LiPS3 in C2/m, -1% uniaxial strain along [010]
functional: DFT (PBE)
unit-cell edge length a: 11.32 Å
unit cell dimension b: 7.097 Å
c-axis length: 6.753 Å
ρ: 2.035 g cm⁻³
average nearest-neighbor distance: 2.146 Å
shortest P–neighbor distance in the first coordination shell: 1.998 Å
expt.: LiPS3 (C2/m): a = 11.116, b = 7.007, c = 6.525 Å (powder diffraction, on the paper's own axes)

monoclinic InGa₅N₆ in Cm, +1% biaxial strain in the (001) plane
functional: GFN1-xTB (tight binding)
cell volume per atom: 13.7 Å³ per atom

monoclinic Cu₃Al₂ in C2/m
functional: RPBE
calculated band gap: 0.00 eV
expt.: Cu3Al2 (δ): band gap = 0 eV (metallic, no gap)

zinc-blende GaP in F-43m, -1% biaxial strain in the (110) plane
functional: DFT (PBEsol)
me*: 0.34 mₑ
expt.: GaP (F-43m): electron mass = 0.25 m_e (n-type, cyclotron mass, B along [100], pulsed-field cyclotron resonance)

tetragonal V₂Se₈I in I422, -1.5% uniaxial strain along [110]
functional: DFT (PBE)
strain energy: 0.337 meV/atom
longitudinal stress in uniaxial tension (+) or compression (−): -0.323 GPa

tetragonal In₂Fe₂CSe in P4mm, -0.8% biaxial strain in the (001) plane
functional: DFT (PBEsol)
unit-cell edge length a: 3.542 Å
c-axis length: 8.216 Å
ρ: 6.963 g cm⁻³
average nearest-neighbor distance: 2.325 Å
shortest In–neighbor distance in the first coordination shell: 2.813 Å
first-shell In bond distance (max.): 3.726 Å

hexagonal GaN in P6₃/mmc
functional: rev-vdW-DF2
C13: 1.31 GPa
C33: 18.91 GPa
C44: -2.40 GPa

Ni2ZnSi in Fm-3m
functional: DFT (PBEsol)
ρ: 7.894 g cm⁻³
average nearest-neighbor distance: 2.433 Å
unit-cell edge length a: 5.619 Å
Si-site bond length averaged over the 8 nearest neighbours: 2.433 Å

monoclinic YScAlN₃ in C2/m, +1.2% uniaxial strain along [001]
functional: DFT (PBE)
unit-cell edge length a: 10.54 Å
unit cell dimension b: 3.204 Å
c-axis length: 9.169 Å
ρ: 4.797 g cm⁻³
average nearest-neighbor distance: 2.160 Å
shortest Y–neighbor distance in the first coordination shell: 2.316 Å

wurtzite CuCl in P6₃mc
functional: PET-MAD-S 1.6+D3(BJ) (machine-learned potential)
remark: without LO-TO splitting
top zone-centre optical mode: 280 cm^-1
expt.: CuCl (F-43m): highest zone-centre phonon = 173 cm⁻¹ (single crystal, 80 K, Raman)

trigonal V₃W₄N₇ in P3m1, +0.8% uniaxial strain along [0001]
functional: DFT (PBEsol)
mean density of states in a window of roughly ±0.4 eV centred on EF: 0.422 states/eV per atom
strain energy: 1.374 meV/atom
longitudinal stress in uniaxial tension (+) or compression (−): 5.940 GPa

trigonal YLuAl₂O₆ in P3̄m1
functional: r2SCAN meta-GGA
remark: doubtful: it includes the strain energy of another functional's geometry
ΔHf: -3.63 eV atom⁻¹

tetragonal VNbO₄ in P4̄2₁m, no spin
functional: DFT (PBEsol)
cell volume per atom: 10.6 Å³ per atom

rhombohedral Hg₂BiCl in R3m
functional: revPBE
mean density of states in a window of roughly ±0.2 eV centred on EF: 0.196 states/eV per atom
average Fermi velocity: 3.308 10⁵ m/s

rhombohedral Co₂CrFe₃O₈ in R3̄m
functional: DFT (PBE)
cell volume per atom: 10.4 Å³ per atom

ReSeTe in R3m
functional: PBE+D3(BJ)
ρ: 10.21 g cm⁻³
average nearest-neighbor distance: 2.581 Å
unit-cell edge length a: 3.300 Å
c-axis length: 20.32 Å
Re-site bond length averaged over the 6 nearest neighbours: 2.623 Å